First-principles data

L12 Fe3Ge, same cell size and shape as Fe3Si by DFT-PBE => near-Fermi-level density of states (DOS, window half-width ≈ 0.2 eV) 0.678 states/eV per atom, average v_F 2.719 10⁵ m/s, spin polarization near the Fermi level -55.57 %, maximum site-projected spin moment 2.166 μ_B [expt.: unstrained Fe3Ge (Pm-3m): ordered moment = 2.2 μB (for Fe, by magnetisation measurements)]
IrNi7Si8 [Cm] by DFT-PBEsol => near-Fermi-level density of states (DOS, window half-width ≈ 0.4 eV) 0.266 states/eV per atom
Ge2Sb4SeTe7 [Cm], -2.4% uniaxial strain along [010] by r²SCAN+rVV10 => cell volume per atom 30 Å^3/atom
PdSi4Ti2Zr [Pm], (010)-plane biaxial strain: +1.5% by DFT-PBEsol => lattice parameter a 5.137 angstrom, unit-cell parameter b 3.660 angstrom, cell parameter along the c axis 6.591 angstrom, ρ 5.441 g cm⁻³, average nearest-neighbor distance ⟨d_NN⟩ 2.496 angstrom, shortest Pd–neighbor distance in the first coordination shell 2.457 angstrom
Cd2S4SeZn3 [R3m] by DFT-PBEsol => conduction-band effective mass 0.13 mₑ
CNb [P-6m2] by rSCAN => cell volume per atom 11 Å^3/atom [expt.: CNb (Fm-3m): volume = 11.16 Å³/atom (diffraction)]
ScAlIn2N4 [P2/m], +1% biaxial strain in the (001) plane by DFT-PBEsol => elastic strain energy 2.844 meV/atom, average in-plane stress (tensile positive) 4.232 GPa
Ag2PdSn [Pm], -3% axial strain in the [001] direction by MACE-MPA-0 (machine-learned potential) => cell volume per atom 18 Å^3/atom
NbP [P-6m2], (0001)-plane biaxial strain: -1.5% by DFT-PBE => near-Fermi-level density of states (DOS, window half-width ≈ 0.2 eV) 0.223 states/eV per atom, average v_F 3.054 10⁵ m/s, elastic strain energy 6.371 meV/atom, average in-plane stress (tensile positive) -4.176 GPa
SSe3Sn2 [P3m1] by PET-MAD-S 1.6+D3(BJ) (machine-learned potential) => cell volume per atom 25 Å^3/atom
WMo3S8 [Pmm2], +2.4% biaxial strain in the (010) plane, other dimensions held by optB88-vdW => directionally averaged hole effective mass (harmonic mean) 0.626 mₑ
AlGaO6Sc2 [P-6m2] by DFT-PBEsol => elastic constant C13 144.4 GPa, elastic constant C33 296.2 GPa, elastic constant C44 118.2 GPa
CdHgZn6S8 [P3m1], +4.5% shear strain between [11-20] and [1-100] by DFT-PBE => conduction-band effective mass 0.17 mₑ
B2CSiZn [Pmn21], -1.2% axial strain in the [100] direction by CHGNet 0.3.0 (machine-learned potential) => elastic strain energy 1.051 meV/atom, applied uniaxial stress (σ > 0 for tension) -1.929 GPa
Mo3PtTe8 [Pmm2] by rev-vdW-DF2 => near-Fermi-level density of states (DOS, window half-width ≈ 0.4 eV) 0.395 states/eV per atom
fresnoite (Ba2O8Si2Ti), (001)-plane biaxial strain: +1.5% by DFT (r2SCAN) (remark: doubtful) => conduction-band effective mass 3.12 mₑ
AsHgNSi [P3m1] by MACE-MPA-0 (machine-learned potential) (remark: without LO-TO splitting) => top zone-centre optical mode 805 cm⁻¹
CHf2NZr [R3m] by DFT-PBEsol => heat of formation -1.2 eV atom⁻¹
InGaAl2P4 [R3m] by PBE+D3 => theoretical minimum direct band gap 1.272 eV
ZrSiTe [P4/nmm] by DFT (LDA) (remark: doubtful) => elastic constant C44 81.50 GPa, VRH Poisson's ratio 0.217, polycrystalline longitudinal sound velocity 5.170 km/s, polycrystalline shear wave velocity 3.109 km/s, Debye temperature Θ_D from the average sound velocity 377.0 K
CdMg4O5 [Immm] by SevenNet-l3i5+D3(BJ) (machine-learned potential) (remark: without LO-TO splitting) => top zone-centre optical mode 615 cm⁻¹
BiAlO3 [P4mm] by HSE06@PBE => theoretical E_g 3.0 eV
Cu3Mn2Ni3 [P-4m2] by MACE-MPA-0 (machine-learned potential) => heat of formation 0.0 eV atom⁻¹
As2BaO8Pb2 [P1], (010)-plane biaxial strain: -1% by SevenNet-l3i5 (machine-learned potential) => elastic strain energy 0.890 meV/atom, average in-plane stress (tensile positive) -0.884 GPa